Computed values

With MACE-MPA-0 (machine-learned potential), we obtain for La$_2$Mn$_2$O$_3$Te$_2$ in I4/mmm, #139 ((100) plane strained biaxially by -2.4%) (remark: without LO-TO splitting) a top zone-centre optical mode of 521 cm-1. With DFT-HSE06, we obtain for zircon-type BiVO$_4$ ((001) plane strained biaxially by +1.5%) (remark: without LO-TO splitting) a top zone-centre optical mode of 893 cm-1. Experimentally, unstrained BiVO4 (I41/amd) has a highest zone-centre phonon of 858 cm⁻¹ (Raman). With PET-OMat-S (machine-learned potential), we obtain for IrNiGeSi in Pmn2$_1$, #31 (remark: without LO-TO splitting) a top zone-centre optical mode of 428 cm-1. Calculations on Pb4ZnSSe4 in R3m with DFT-PBEsol (remark: without LO-TO splitting) yield a top zone-centre optical mode of 241 cm-1. Calculations on CaYAg$_2$Ge$_2$ in P-3m1, #164 with DFT-HSE06 (remark: without LO-TO splitting) yield a top zone-centre optical mode of 200 cm-1. With DFT-PBEsol, we obtain for Al$_5$AsSb$_4$ in Imm2, #44 (1 GPa) (remark: without LO-TO splitting) a top zone-centre optical mode of 345 cm-1. Calculations on 1T-TaSe$_2$ (ε_[11-20] = -1.6%, uniaxial) with HSE06+D3(BJ) (remark: without LO-TO splitting) yield a top zone-centre optical mode of 291 cm-1. With DFT (LDA), we obtain for ZnGa$_2$Te$_4$ in P-42m, #111 (remark: without LO-TO splitting) a top zone-centre optical mode of 230 cm-1. Calculations on Cu2CdGeSe3Te in Cm with DFT-PBEsol (remark: without LO-TO splitting) yield a top zone-centre optical mode of 251 cm-1. With DFT-HSE06, we obtain for K2Na2TiTe4 in C222 (remark: without LO-TO splitting) a top zone-centre optical mode of 292 cm-1. Calculations on AgAlS$_2$ in C2/c, #15 with DFT-r2SCAN (remark: without LO-TO splitting) yield a top zone-centre optical mode of 507 cm-1. With DFT-PBEsol, we obtain for GaIn4P2As3 in Imm2 (+2% biaxial strain in the (001) plane) (remark: without LO-TO splitting) a top zone-centre optical mode of 309 cm-1.